Simulation summary

According to BLYP, the IrLa$_{2}$Pd (110) surface in P4/mmm (10.1 Å slab) has a density of states N(E) averaged over approximately E$_{F}$ ± 0.2 eV of 0.635 states/eV per atom. According to rev-vdW-DF2, the Ge$_{2}$LaNi$_{2}$Zr (11-20) surface in P-3m1 (6.3 Å slab) has a density of states N(E) averaged over approximately E$_{F}$ ± 0.2 eV of 1.013 states/eV per atom. At the HSE06 hybrid DFT level, CuInSe$_{3}$Sr in P2$_{1}$/m shows a unit-cell edge length a of 8.441 Å, a b of 4.090 Å, a cell length c of 8.832 Å, a crystal density of 5.648 g/cc, an average distance from each atom to its closest neighbor of 2.668 Å and a β angle of the conventional unit cell of 104.1 degrees. At the BEEF-vdW level, a Ru-on-In substitution in wurtzite InP in P6$_{3}$mc (1-in-24 replacement) shows a calculated largest energy gap near the Fermi level of 0.700 eV and a calculated highest occupied to lowest unoccupied eigenvalue gap of 0.000 eV. In experiments on InP (P63mc), the band gap is 1.42 eV (nanostructure, 300 K, photoluminescence). At the HSE06 hybrid DFT level, the AgCl$_{6}$Fr$_{2}$Sc (110) surface in Fm-3m (7.3 Å slab) shows an ionization potential (IP) of 7.66 eV. At the r²SCANh level, Ir substituting for Mg in wurtzite MgTe in P63mc (4.17% Ir) shows a calculated largest energy gap near the Fermi level of 1.777 eV, a calculated highest occupied to lowest unoccupied eigenvalue gap of 1.777 eV, a net spin magnetic moment per cell of 3 μ_B and a largest local magnetic moment (spin contribution) of 1.746 μ_B. Experiment gives undoped MgTe (β, wurtzite, P63mc) a band gap of 3.49 eV (direct). According to r2SCAN meta-GGA, Fr2Na3LiP2 in Pm (remark: doubtful) has a hole effective mass m$_{h}$* harmonically averaged over directions of 1.175 m₀. According to DFT (PBEsol), an As-on-Ga substitution in CGaTi$_{2}$ MAX phase in P6$_{3}$/mmc (1-in-8 replacement) has a density of states N(E) averaged over approximately E$_{F}$ ± 0.4 eV of 0.356 states/eV per atom. According to HSE06 hybrid DFT, a neutral Te vacancy in Y2Ni2Te in P-6m2 (35-atom cell) has a density of states N(E) averaged over approximately E$_{F}$ ± 0.4 eV of 0.658 states/eV per atom. According to r2SCAN meta-GGA, the CrNiP$_{2}$Sr (100) surface in I-4m2 (11.4 Å slab) has a net spin moment of 0.42 μB per atom. At the vdW-DF-C09 level, As$_{9}$S$_{2}$Se$_{4}$ in P-1 (remark: doubtful: it includes the strain energy of another functional's geometry) shows a formation energy per atom of -0.10 eV/atom. At the r2SCAN meta-GGA level, a Fe-on-Ni substitution in CoHfInNi in F-43m (1-in-8 replacement) shows a ΔE$_{sub}$ of 1.09 eV.